First-principles data

When wurtzite SiC ((0001) biaxial strain, ε = +1.5%) is calculated with GGA-PBE (remark: without LO-TO splitting), the highest Γ-point phonon frequency is 801 1/cm. Experimentally, unstrained SiC (3-layer polytype, F-43m) has a highest zone-centre phonon of 795 cm⁻¹ (Raman).